C2H8CdN4O8Re2S2 (P-1): calculated and measured properties

Volume. Calculations give 12.17 Å³/atom with r2SCAN+rVV10. Experiment gives 12.76 Å³/atom (292 K, diffraction).